When Y_Cd in rocksalt cadmium(II) selenide (1 out of 16) is calculated with DFT-LDA (remark: doubtful: it includes the strain energy of another functional's geometry), the substitution energy is -4.26 eV.
When Y_Sr in Br4RaSr (space group R-3m, No. 166) (1 out of 4) is calculated with GGA-PBEsol, the substitution energy is 2.52 eV.
When fluorite neptunia is calculated with GGA-PBEsol, the lattice constant a is 5.326 Å, the density is 11.83 g/cm³, the mean distance to the nearest neighbour is 2.306 Å and the shortest distance between two atoms is 2.306 Å. Measurements on it find a = 5.43 Å (fluorite, 298 K) and a density of 11.14 g/cm³ (fluorite, crystalline density).
When BeP4Si2Zn (space group Ama2, No. 40) is calculated with GGA-PBEsol, the theoretical band gap is 0.00 eV.
We ran PET-OMAD-S (machine-learned potential) on the AsMo2P3 (010) surface (space group Cm, No. 8) (7.9 Å thick film) and found that its surface energy is 2.25 J/m2.
When a (111)-oriented film of Cu2P (about 12 Å thick, with palladium in place of the outermost copper) is calculated with r²SCAN, the work function is 4.41 eV.
When Ti6PdSb (space group Pm-3) is calculated with LAK, the theoretical band gap is 0.00 eV.
When Au_Mg (14-fold site) in Al2BaMg6 (space group P4/mmm, No. 123) (8.33% Au doping) is calculated with r²SCAN, the lattice constant a is 4.806 Å, the lattice constant c is 9.529 Å, the mean distance from the doped site to its 14 nearest neighbours is 3.159 Å and the change in volume per atom is -2.983 %.
When a neutral H interstitial in In4PAs3 (space group Pm) (32-atom cell, from the pure elements) is calculated with r²SCAN (remark: doubtful), the formation energy is 1.40 eV.
When Li_Ir in rutile iridium(IV) oxide (1 out of 8) is calculated with r²SCAN, the lattice constant a is 4.481 Å, the lattice constant c is 3.132 Å, the mean distance from the doped site to its 6 nearest neighbours is 2.010 Å and the change in volume per atom is -1.241 %.
We ran MS-B86bl on Hf_Ti in TiW7 (space group Im-3m, No. 229) (1 out of 4) (remark: doubtful: it includes the strain energy of another functional's geometry) and found that its substitution energy is 0.59 eV.
We ran PET-OMat-S (machine-learned potential) on MoRuSi3VZr3 (space group Pm, No. 6) and found that its shear modulus (Hill average) is 82.27 GPa, its Young's modulus (Hill average) is 211.6 GPa, its highest zone-centre vibration of the computed cell is 392.1 cm⁻¹, its energy of mixing from Zr3MoRu2Si3 and Zr3MoV2Si3 in the Amm2 structure is 6.141 meV/atom, its Poisson's ratio (Hill average) is 0.286 and its longitudinal speed of sound in a polycrystal is 6.349 km/s.
When LiGaS2 (lithium gallium disulfide) (space group I-42d, No. 122) is calculated with HSEsol, the volume is 19.5 Å³/atom. In the lab, LiGaS2 (Pna21) shows a volume of 20.01 Å³/atom (diffraction).
We ran GGA-PBEsol on As_Sb^0 (site 4 of 4) in AsGa4InSb4 (space group R3m, No. 160) (30 atoms per supercell) and found that its density of states within about 0.4 eV of the Fermi level is 0.067 states/eV per atom.
When B8Co3Fe5 (space group Cm, No. 8) is calculated with r²SCAN (remark: doubtful: the cells may be in different spin or electronic states, so their differences needn't come from the stated change), the density of states within about 0.4 eV of the Fermi level is 0.541 states/eV per atom, the spin polarisation near the Fermi level is -35.25 % and the largest spin moment on one atom is 2.104 μB.
When AlGaIn4Se6 (space group Cm, No. 8) is calculated with HSE06+D3, the energy of mixing from In5GaSe6 and Al5GaSe6 in the Cm structure is 0.038 meV/atom.
When PtGe2 (platinum digermanide) (space group Fm-3m, No. 225) is calculated with optB88-vdW, the formation energy is -0.23 eV/atom.
We ran PBE0 on V_O^0 (site 2 of 3) in Cl2Co3O10Se4 (space group C2/m, No. 12) (38 atoms per supercell) and found that its theoretical widest gap near the Fermi level is 3.404 eV, its theoretical gap between filled and empty levels is 3.404 eV, its net spin moment of the cell is 18 μB and its largest spin moment on one atom is 2.697 μB.
We ran r²SCAN+D3(BJ) on the AuSe3SrY (010) surface (space group P21/m, No. 11) (8.2 Å thick film) and found that its ionization energy is 5.81 eV.
We ran r²SCAN on Pb_Ag (next to 8 Ag, 3 Mg and 1 Y) in Ag6MgY (space group C2/m, No. 12) (16.7% Pb doping) and found that its density of states within about 0.4 eV of the Fermi level is 0.337 states/eV per atom.
We ran DFT-LDA on Cd2La3Pt4Zn2 (space group Imm2, No. 44) and found that its density of states within about 0.4 eV of the Fermi level is 0.532 states/eV per atom.
We ran r²SCAN on La2IrAu3Ga4 (space group P-4m2) and found that its lattice constant a is 4.385 Å and its lattice constant c is 10.54 Å.
We ran r²SCAN on the Nb10Ti (001) surface (space group C2/m, No. 12) (6.2 Å thick film) and found that its mean distance to the nearest neighbour is 2.649 Å, its distance between the film's outermost nuclei is 4.991 Å and its shortest distance between two atoms is 2.507 Å.
When As_B^0 (site 2 of 4) in Al3As8B4In (space group Cm, No. 8) (48 atoms per supercell) is calculated with r²SCAN, the density of states within about 0.4 eV of the Fermi level is 0.088 states/eV per atom.